| compound | symmetry | case | expt. | method | cell volume per atom [Å3/atom] |
|---|---|---|---|---|---|
| Zn3SnHg2S6 | P1 | -3.6% uniaxial strain along [100] | - | GGA-PBEsol | 23 |
| Ta3W2Mo3 | Imm2 | - | - | PET-MAD-S 1.6 (machine-learned potential) | 17 |
| Zn3BeTeS3 | Amm2, no. 38 | - | - | HSE | 21 |
| AlInO3 | R3c, no. 161 | -1% biaxial strain in the (0001) plane | - | SCAN+rVV10 | 10 |
| In2CuCrS4 | Amm2 | - | - | r²SCAN | 22 |
| Ga3LiCa | I-4m2, no. 119 | -4.5% uniaxial strain along [100] | - | HSE | 19 |
| Sc3Y3AsSe5 | Cm, no. 8 | - | - | GGA-PBEsol | 22 |
| Cd5PbS4Se2 | P3m1, no. 156 | - | - | GGA-PBEsol | 27 |
| AgInP2SeS5 | P1 | - | - | rev-vdW-DF2 | 22 |
| Tl7Pt3 | Im-3m, no. 229 | - | - | GGA-PBEsol | 23 |
| Mg4CdHgS6 | P1 | - | - | B3LYP | 24 |
| SrS3 | Aea2, no. 41 | -2.4% biaxial strain in the (001) plane | - | HSE | 25 |
| Al5NiRu5Nb | I-4m2, no. 119 | - | - | r²SCAN | 13 |
| β-acetonitrile (C2H3N) | - | - | volume = 10.74 Å³/atom (206 K, diffraction) | r²SCAN+D4 | 10 |
| GaNiMg | I4mm, no. 107 | - | - | r²SCAN | 14 |
| V3TiC3 | R3m, no. 160 | - | - | r²SCAN | 10 |
| HfCu2Te3 | P2_1/m, no. 11 | - | HfCu2Te3 (C2/m): volume = 24.42 Å³/atom (diffraction) | optPBE-vdW | 27 |
| AgRbSiCl6 | P312, no. 149 | - | - | GGA-PBEsol | 29 |
| Al2CuNSe2 | I-4m2, no. 119 | - | - | GGA-PBEsol | 17 |
| ordered Si2.5Ge1.5C | Cm, no. 8 | at 12 GPa | - | GFN1-xTB (tight binding) | 16 |
| rock-salt MgS | Fm-3m, no. 225 | - | volume = 17.61 Å³/atom (diffraction) | PET-MAD-S 1.6 (machine-learned potential) | 18 |
| TlRbK2Cl4 | P2/m | - | - | WC | 32 |
| Sr8Te3SeH8 | C2/m | - | - | PET-OMat-S (machine-learned potential) | 22 |
| AsF3 | Ama2, no. 40 | - | - | r²SCAN+D3(BJ) | 16 |
| C5H3BrN2O2 | P1, no. 1 | at 4 GPa | - | r²SCAN+D3(BJ) | 10 |
| Y3Mg2 | P4/mmm, no. 123 | at 6 GPa | - | PET-MAD-S 1.6 (machine-learned potential) | 25 |
| ordered NbCoGe0.5Si0.5 | Pmc2_1, no. 26 | at 16 GPa | - | GGA-PBEsol | 13 |
| Pt3MnLa2As4 | P-4m2, no. 115 | no spin | - | r²SCAN | 19 |
| Ni2Ce3B2N3 | I4/mmm, no. 139 | - | volume = 13.01 Å³/atom (diffraction) | r²SCAN | 13 |
| chalcopyrite ZnSnAs2 | I-42d | +0.8% uniaxial strain along [110] | unstrained ZnSnAs2 (I-42d): volume = 25.04 Å³/atom (diffraction) | GGA-PBEsol | 25 |
| In2B2P3As | P3m1 | - | - | rev-vdW-DF2 | 18 |
| Zn6TiY5 | Immm, no. 71 | - | - | GGA-PBEsol | 20 |